r²SCAN run on monoclinic ScNb4C4(101) surface (C2/m, monoclinic) finished: work function φ = 3.96 eV
HSE06 run on orthorhombic Bi2GeO5 (Cmc21, orthorhombic) finished: atomic volume = 14.9 Å³ per atom [experiment: volume 14.46 Å³/atom (diffraction)]
GGA-PBEsol run on tetragonal LiHo4Al3 (I4/mmm, tetragonal) finished: minimum eigenvalue of the electron-phonon resistivity tensor ρ_e-ph at 300 K = 38.62 μΩ-cm, ρ_max/ρ_min over crystal directions = 2.00, ρ_ph(77 K) from Ziman's resistivity formula = 10.59 μΩ-cm, phonon-limited TCR at 300 K = 0.358 % per K, electron mean free time in the Drude model at 300 K = 18.7 fs, Drude plasma frequency ω_p from PBEsol = 2.13 eV
Boltzmann equation in r2SCAN run on Ruddlesden–Popper Ba3Zr2O7 finished: fraction of the phonon thermal conductivity carried by interband tunneling at 300 K (r2SCAN BTE) = 13.61 %, κ_ph anisotropy ratio (max/min, 300 K, r2SCAN-BTE) = 1.87, lowest principal lattice thermal conductivity at 300 K from the phonon Boltzmann equation with r2SCAN force constants = 2.06 W/m·K, mean phonon Γ/ω (r2SCAN, 300 K) = 4.5 %, κ_l,avg (300 K, phonon BTE, r2SCAN) = 3.26 W/m·K